Calculated properties

| crystal | symmetry | functional | remark | result | experiment |
|---|---|---|---|---|---|
| Heusler Co2TiSi | - | DFT-r2SCAN | - | density 6.90 g/cm³; cohesive energy 5.39 eV/atom; states at Fermi level 0.201 per eV per atom | - |
| orthorhombic CaB6C2 | Cmmm | DFT-r2SCAN | - | formation energy -0.2 eV per atom | - |
| kesterite copper cadmium germanium sulfide | I-4 | DFT-HSE06 | - | theoretical band gap 1.8 eV | Cu2CdGeS4 (orthorhombic, Pmn21): band gap = 2.05 eV |
| tetragonal Sr2MnOsO6 | I4/m | r2SCAN+rVV10 | - | density 7.16 g/cm³; energy above competing phases -14 meV/atom; cohesive energy 5.70 eV/atom; states at Fermi level 0.10 per eV per atom | - |
| monoclinic Ag2CaZrO4 | C2/m | DFT-PBE | - | density 5.37 g/cm³; energy above competing phases 8 meV/atom; cohesive energy 5.29 eV/atom | - |
| trigonal RbLiOs2O6 | P-31m | DFT-r2SCAN | - | magnetic moment 0.0 μB per atom | - |
| monoclinic MgPtSi | P2_1/c | DFT-r2SCAN | - | density 8.33 g/cm³; energy above competing phases 30 meV/atom; cohesive energy 4.76 eV/atom; states at Fermi level 0.17 per eV per atom | - |
| hexagonal Li2Ni3F8 | P6_3mc | r2SCAN+U | the magnetic order is undecided | largest atomic moment 1.74 μB; magnetisation 0.00 T; lead of parallel spins over the best other order 0.0 meV per magnetic atom | - |
| orthorhombic LiMn2O4 (lithium manganese oxide) | Pmn2_1 | r2SCAN+U | - | formation energy -2.0 eV per atom | LiMn2O4 (Fd-3m): formation enthalpy = -1381 kJ/mol (298 K) |
| orthorhombic MgTa2S4 | Pnnm | DFT-r2SCAN | - | theoretical band gap 0.6 eV | - |
| orthorhombic AlOCl (aluminum oxychloride) | Pmmn | vdW-DF-cx | - | density 2.86 g/cm³; energy above competing phases 6 meV/atom | density = 2.6 g/cm³ (powder, X-ray density, X-ray diffraction) |
| La2Ni4Zn3 | R-3m | DFT-PBE | - | shear modulus 33.6 GPa; Young's modulus 90 GPa | - |